Q: What does SCAN give for V₂CAs MAX phase?
A: The v_L is 7.62 km s⁻¹, the v_T is 4.38 km s⁻¹ and the T_D is 634 K.
In the lab, V2CAs (P63/mmc) shows a Debye temperature of 444 K (211 MAX phase, calorimetric).

Task: estimate the LDA result for ilmenite nickel titanium trioxide (space group R3̄, #148).
Answer: high-frequency dielectric constant 13.2

Q: What does LAK give for Rh₂Gd (space group Fd3̄m, #227)?
A: The heat of formation is -0.68 eV atom⁻¹.
When it is measured, the formation enthalpy is -196 kJ/mol (give or take 0.017, by direct synthesis calorimetry).

Task: estimate the HSE06+D3 result for alpha-dibismuth trimolybdenum dodecaoxide (remark: D3 may have made this false).
Answer: high-frequency dielectric constant 4.70

Q: What does RPA give for K2Si4O9 (space group P63/m) (on the r2SCAN structure)?
A: The heat of formation is -2.91 eV atom⁻¹.
In experiments on K2Si4O9 (phase not stated), the formation enthalpy is -4315.8 kJ/mol, or -2.982 eV/atom (298 K).

Task: estimate the PBEsol result for CuInTe₂ (copper indium ditelluride) (space group I4̄2d, #122).
Answer: bulk modulus B_0 51 GPa
In experiments on it, the bulk modulus is 36 GPa.

Q: What does revPBE+D3 give for rocksalt strontium monoselenide?
A: The elastic stiffness coefficient c33 is 111 GPa, the elastic stiffness coefficient c44 is 20.3 GPa and the elastic stiffness coefficient c66 is 20.3 GPa.

Q: What does PBE0 give for IrSi₃ (iridium trisilicide) (space group P6₃mc, #186)?
A: The heat of formation is 0.07 eV atom⁻¹.

Task: estimate the r2SCAN+rVV10, corrected for spin-orbit coupling result for BiVO₈Se₂ (space group P2₁/c, #14).
Answer: theoretical lowest direct bandgap 2.59 eV

Q: What does revTPSS give for T′-neodymium copper oxide?
A: The atomic volume is 13.6 Å^3/atom.
Experimentally, Nd2CuO4 (I4/mmm) has a volume of 13.57 Å³/atom (293 K, diffraction).

Q: What does r2SCANh give for CdSb (cadmium monoantimonide) (space group Pbca, #61)?
A: The theoretical lowest direct bandgap is 0.95 eV.

Task: estimate the revPBE+D3 result for LiCu3TiS4 (space group P-43m).
Answer: heat of formation -0.78 eV atom⁻¹

Task: estimate the r²SCAN result for PtGd (space group Pnma, #62).
Answer: spin magnetic moment of Gd 7.08 Bohr magnetons

Task: estimate the LDA result for titanite-type CaSi₂O₅ (space group C2/c, #15).
Answer: bulk modulus B_0 182 GPa
Measurements on CaSi2O5 (C2/c) find a bulk modulus of 178.2 GPa (titanite structure, A2/a, isothermal, high-pressure phase, K' fixed at 4, high-pressure X-ray diffraction).

Q: What does an optimally tuned hybrid give for InNd₄SbS₉ (space group P4₃2₁2, #96) (with r2SCAN cell and atomic positions) (remark: 4f levels left out)?
A: The theoretical band gap is 3.45 eV.
Experimentally, InNd4SbS9 (tetragonal) has a band gap of 2.12 eV.

Q: What does PBE0 give for ceria (ceric oxide)?
A: The TO phonon wavenumber at the Brillouin zone centre is 266 cm⁻¹.
Measurements on it find a zone-centre TO phonon of 274 cm⁻¹ (F1u mode).

Q: What does HSEsol give for Ni2TiAl (space group Fm-3m)?
A: The heat of formation is -0.66 eV atom⁻¹.

Task: estimate the PBE0 result for spinel CdCr2Se4 (space group Fd-3m).
Answer: unit-cell parameter a 10.805 Å
In the lab, it shows a = 10.755 Å (spinel).

Task: estimate the rev-vdW-DF2 result for B20 RuGe (space group P2₁3, #198).
Answer: atomic volume 14.4 Å^3/atom

Task: estimate the HSE06 result for AgTi₂ (space group I4/mmm, #139).
Answer: heat of formation -0.02 eV atom⁻¹
When it is measured, the formation enthalpy is -6.901 kJ/mol (powder, direct synthesis calorimetry).

Task: estimate the r²SCAN result for Li2PbGeS4 (space group I-42m).
Answer: energy required to separate the solid into free neutral atoms 3.65 eV atom⁻¹

Q: What does optB86b-vdW give for spinel manganous ferrite (space group Fd3̄m, #227)?
A: The isotropic shear modulus is 48.9 GPa, the effective isotropic Young modulus Y is 133 GPa, the isotropic Poisson's ratio is 0.362, the elastic stiffness coefficient c11 is 204 GPa, the elastic stiffness coefficient c12 is 139 GPa and the elastic stiffness coefficient c13 is 139 GPa.

Task: estimate the rVV10 result for rock-salt CaSe (space group Fm-3m).
Answer: unit-cell parameter a 5.959 Å
In the lab, it shows a = 5.916 Å (X-ray diffraction).

Task: estimate the RPBE result for Nb5Si3 (space group I4/mcm).
Answer: atomic volume 16.5 Å^3/atom
In the lab, it shows a volume of 15.91 Å³/atom (diffraction).

Task: estimate the r2SCANh result for berthierite (FeSb₂S₄) (space group Pnma, #62).
Answer: unit-cell parameter a 11.672 Å, cell length b 3.762 Å and c lattice constant 14.538 Å
In experiments on FeSb2S4 (Pnma), a = 11.401, b = 3.758, c = 14.148 Å (diffraction, on the paper's own axes).

Task: estimate the revPBE result for A15 vanadium-gallium (space group Pm3̄n, #223).
Answer: net magnetic moment μ 0.25 μB per atom

Task: estimate the r2SCAN+D3 result for tetragonal TlS (space group I4/mcm).
Answer: heat of formation -0.34 eV atom⁻¹
In experiments on it, the formation enthalpy is -52.72 kJ/mol (298 K).

Task: estimate the PBE result for crednerite MnCuO₂.
Answer: spin magnetic moment of Mn 3.12 Bohr magnetons
When it is measured, the ordered moment is 3.03 μB (for Mn, roughly, at 4 K, by neutron diffraction, on a powder).

Task: estimate the r²SCAN result for hcp Gd (space group P63/mmc).
Answer: unit-cell parameter a 3.639 Å and c lattice constant 5.908 Å
In the lab, it shows a = 3.62, c = 5.74 Å (hcp).

Q: What does OFR2 give for ZnNa₂Ge₂S₆ (space group Cc, #9)?
A: The theoretical band gap is 2.43 eV.
When it is measured, the band gap is 3.25 eV.

Task: estimate the optB88-vdW result for SmCsGeSe₄ (space group P2₁2₁2₁, #19) (remark: 4f levels left out).
Answer: theoretical band gap 1.55 eV
As measured, it has a band gap of 2.2 eV.

Q: What does r2SCAN+rVV10 give for brucite MDH (space group P3̄m1, #164) (remark: the highest of several in any direction)?
A: The ν_LO(Γ) is 3844 cm⁻¹.